Calculated properties

compound, space group, system, theory, remark, result, expt.
tetragonal intermetallic UCu2Sn2, "P4/nmm, no. 129", -, PBEsol, -, unit-cell edge length a 4.340 Å; lattice constant c 10.39 Å; volumetric mass density 10.22 g cm⁻³; nearest-neighbor distance averaged over all atoms 2.659 Å, -
NaCu3S2, R-3m, -, r2SCAN, -, unit-cell edge length a 3.890 Å; lattice constant c 22.41 Å; volumetric mass density 4.712 g cm⁻³; nearest-neighbor distance averaged over all atoms 2.441 Å, -
NbCo3NiAg, R3m, at 4 GPa, r2SCAN, -, unit-cell edge length a 4.672 Å; lattice constant c 11.90 Å; volumetric mass density 9.661 g cm⁻³; nearest-neighbor distance averaged over all atoms 2.470 Å; shortest Ni–neighbor distance in the first coordination shell 2.391 Å; longest Ni–neighbour distance in the first coordination sphere 2.407 Å, -
orthorhombic intermetallic Nb4Ni, "Fmmm, no. 69", -, r2SCAN, -, unit-cell edge length a 3.418 Å; lattice parameter b 4.314 Å; lattice constant c 22.31 Å; volumetric mass density 8.691 g cm⁻³; nearest-neighbor distance averaged over all atoms 2.652 Å, -
cubic strontium iron tungsten oxide (Sr2FeWO6), "Fm-3m, no. 225", spins ferromagnetic, PBEsol, doubtful, unit-cell edge length a 7.775 Å, -
tetragonal Y6Ga2CN, "P4/mmm, no. 123", -, r2SCAN, -, unit-cell edge length a 4.795 Å; lattice constant c 9.593 Å; volumetric mass density 5.261 g cm⁻³; nearest-neighbor distance averaged over all atoms 2.587 Å, -
trigonal HgB2C8N8, "P-3m1, no. 164", -, HSE06+D3, -, unit-cell edge length a 7.831 Å; lattice constant c 5.966 Å; volumetric mass density 2.255 g cm⁻³; nearest-neighbor distance averaged over all atoms 1.259 Å; shortest C–neighbor distance in the first coordination shell 1.149 Å; longest C–neighbour distance in the first coordination sphere 1.153 Å, "a = 7.817, c = 6.017 Å"
alpha-MoB2, P6/mmm, -0.5% uniaxial strain along [1-100], r2SCAN, -, unit-cell edge length a 3.005 Å; lattice constant c 3.334 Å; volumetric mass density 7.467 g cm⁻³; nearest-neighbor distance averaged over all atoms 1.958 Å; shortest B–neighbor distance in the first coordination shell 1.734 Å; longest B–neighbour distance in the first coordination sphere 1.739 Å, "unstrained MoB2 (AlB2 (C32) type, P6/mmm): a = 3.05 Å (boron-deficient, near 70 at.% B, X-ray diffraction); unstrained MoB2 (AlB2 type, P6/mmm): density 7.78 g/cm³ (X-ray density)"
monoclinic C5H10N2O5, "C2/c, no. 15", at 1.5 GPa, rVV10, -, unit-cell edge length a 18.83 Å; lattice parameter b 6.348 Å; lattice constant c 5.940 Å; volumetric mass density 1.667 g cm⁻³; nearest-neighbor distance averaged over all atoms 1.109 Å; shortest N–neighbor distance in the first coordination shell 1.021 Å, "C5H10N2O5 (C2/c): a = 18.725, b = 6.512, c = 6.421 Å (150 K, X-ray diffraction, on the paper's own axes)"
hexagonal strontium manganese nitride (Sr3MnN3), "P63/m, no. 176", +1% biaxial strain in the (0001) plane, r2SCAN, -, unit-cell edge length a 7.746 Å; lattice constant c 5.227 Å; volumetric mass density 4.400 g cm⁻³; nearest-neighbor distance averaged over all atoms 2.131 Å; shortest Sr–neighbor distance in the first coordination shell 2.653 Å; longest Sr–neighbour distance in the first coordination sphere 2.913 Å, unstrained Sr3MnN3 (P63/m): a = 7.642 Å
hexagonal magnesium cadmium zinc telluride (MgCdZnTe3), "P63mc, no. 186", -, HSE06, -, unit-cell edge length a 4.508 Å; lattice constant c 22.26 Å; volumetric mass density 4.958 g cm⁻³; nearest-neighbor distance averaged over all atoms 2.736 Å, -
CePtSi, I41md, at 1.5 GPa, r2SCAN, -, unit-cell edge length a 4.099 Å; lattice constant c 14.63 Å; volumetric mass density 9.818 g cm⁻³; nearest-neighbor distance averaged over all atoms 2.640 Å; shortest Ce–neighbor distance in the first coordination shell 3.133 Å; longest Ce–neighbour distance in the first coordination sphere 3.207 Å, "CePtSi (LaPtSi type, I41md) at ambient pressure: a = 4.202, c = 14.484 Å"
monoclinic ordered CoVSe1.5S1.5, "Pm, no. 6", -, r2SCAN, -, unit-cell edge length a 6.137 Å; lattice parameter b 3.360 Å; lattice constant c 8.266 Å; volumetric mass density 5.621 g cm⁻³; nearest-neighbor distance averaged over all atoms 2.298 Å; angle between the a and c axes of the conventional cell 106.6 degrees, -
monoclinic Ga2B3N5, "Cm, no. 8", -0.75% biaxial strain in the (010) plane, HSE06, -, unit-cell edge length a 9.087 Å; lattice parameter b 2.775 Å; lattice constant c 6.872 Å; volumetric mass density 5.234 g cm⁻³; nearest-neighbor distance averaged over all atoms 1.625 Å; shortest N–neighbor distance in the first coordination shell 1.529 Å, -
tetragonal Cs2CuAuCl2Br4, "I4/mmm, no. 139", -, HSE06, -, unit-cell edge length a 7.732 Å; lattice constant c 11.22 Å; volumetric mass density 4.537 g cm⁻³; nearest-neighbor distance averaged over all atoms 2.657 Å; shortest Br–neighbor distance in the first coordination shell 2.459 Å; longest Br–neighbour distance in the first coordination sphere 3.009 Å, -
hexagonal cobalt silicide (Co3Si), "P63/mmc, no. 194", -1.5% uniaxial strain along [1-100], r2SCAN, -, unit-cell edge length a 4.843 Å; lattice constant c 3.920 Å; volumetric mass density 8.459 g cm⁻³; nearest-neighbor distance averaged over all atoms 2.411 Å; shortest Co–neighbor distance in the first coordination shell 2.410 Å; longest Co–neighbour distance in the first coordination sphere 2.459 Å, "unstrained Co3Si (P63/mmc): a = 4.98, c = 4.07 Å (powder)"